Calculated properties

At the a learned potential, on a structure that the potential relaxed and DFT didn't level, Li3BiO4 [C2/m] shows a V_MLIP (MLIP-relaxed geometry, not DFT-relaxed) of 9.99 A^3/atom, a MLFF formation energy E_form of the MLFF-optimised structure without DFT re-optimisation of -1.691 eV/atom and an energy relative to competing phases from a machine-learning potential, on a geometry optimized with the potential but not with DFT of 21 meV atom⁻¹.
At the r2SCAN+U level, Li2LaNiO4 [I-42m] shows a computed smallest direct gap of 2.07 eV.
According to r2SCAN+rVV10, CsSnBi [Imm2] has a computed bandgap energy of 0.81 eV.
At the r²SCAN level, Al4CO4 [I-4] shows a formation energy of -2.44 eV/atom. Measurements on Al4CO4 (phase not stated) find a formation enthalpy of -557.8 kcal/mol, or -2.688 eV/atom (298 K, critically assessed value).
According to r2SCAN+rVV10, KNb3O6 [P6322] has a net spin moment of 0.00 Bohr magnetons per atom.
At the PBE level, KFeAs2 [P21/m] shows a density of 4.22 g cm⁻³, a decomposition energy (negative if stable) of 71 meV atom⁻¹, an E_coh per atom of 3.21 eV/atom and a Fermi-level density of states of 0.66 per eV per atom.
According to r2SCAN+rVV10, PON [Pca21] has a density of 2.92 g cm⁻³, a decomposition energy (negative if stable) of 232 meV atom⁻¹ and an E_coh per atom of 4.82 eV/atom.
According to r²SCAN, ZrCoGeO [P4/nmm] has a K0 of 167 GPa.
At the r²SCAN level, VO2 [Pbcn] (spin-paired calculation) shows a formation energy of -2.53 eV/atom. In the lab, VO2 (P21/c) shows a formation enthalpy of -715.94 kJ/mol, or -2.4734 eV/atom (298 K).
According to r²SCAN, Sc2Rh5SiB2 [P4/mbm] has a density of 8.44 g cm⁻³, a decomposition energy (negative if stable) of -71 meV atom⁻¹, an E_coh per atom of 6.20 eV/atom and a Fermi-level density of states of 0.20 per eV per atom.
According to r²SCAN, Li2TlBO4 [I-42m] has a density of 6.23 g cm⁻³, a decomposition energy (negative if stable) of 55 meV atom⁻¹ and an E_coh per atom of 4.74 eV/atom.
According to r2SCAN+U, LaBi2NiReO9 [P21] (remark: the magnetic order is undecided) has a net spin moment of 0.14 Bohr magnetons per atom.
According to a fit to the RPA's screening (on r2SCAN's bands), Ca3Mg3N4 [P3m1] has an inverse screening length of 1.30 Å⁻¹.
At the r²SCAN level, NH4FeF4 [I-4c2] shows a formation energy of -1.64 eV/atom.
At the r2SCAN+U level, Cs2NaMnBr6 [I4/mmm] shows a maximum on-site magnetic moment of 4.07 μB, a magnetization of 0.14 T, a Fermi-level spin polarization magnitude of 100 % and a min(E_non-FM) − EFM of 13 meV per magnetic atom.
According to r2SCAN+D4, CdSeO3·H2O [Ama2] has an average volume per atom of 12.3 A^3/atom. As measured, CdH2SeO4 (Pnma) has a volume of 12.27 Å³/atom (293 K, diffraction).
According to r2SCAN+rVV10, AgAl2Cl7 [Cc] has a computed bandgap energy of 3.97 eV.
At the r²SCAN level, Y2Mn2O5N [Pmn21] shows a formation energy of -2.66 eV/atom.
According to r2SCAN+rVV10, K3Au3As2 [R-3m] has a G-modulus of 12 GPa and a Young's modulus of 31 GPa.
At the r2SCAN+U level, SrLaFe2O6 [Cm] shows a density of 6.10 g cm⁻³ and a decomposition energy (negative if stable) of 13 meV atom⁻¹.
According to r2SCANh, Ac4BiO4Br [Cmmm] has a net spin moment of 0.00 Bohr magnetons per atom.
At the r2SCAN+D4 level, alpha-P4S4 [C2/c] shows a density of 2.23 g cm⁻³ and a decomposition energy (negative if stable) of 26 meV atom⁻¹. When it is measured, the density is 2.22 g/cm³ (α).
According to PBEsol with Hubbard-I f levels, EuB2O3F2 [P31m] has a computed band gap in the Hubbard-I approximation (zero or set by a 4f level) of 4.1 eV.
At the r²SCAN level, LiIrTe4 [P21/c] shows an average volume per atom of 24.8 A^3/atom.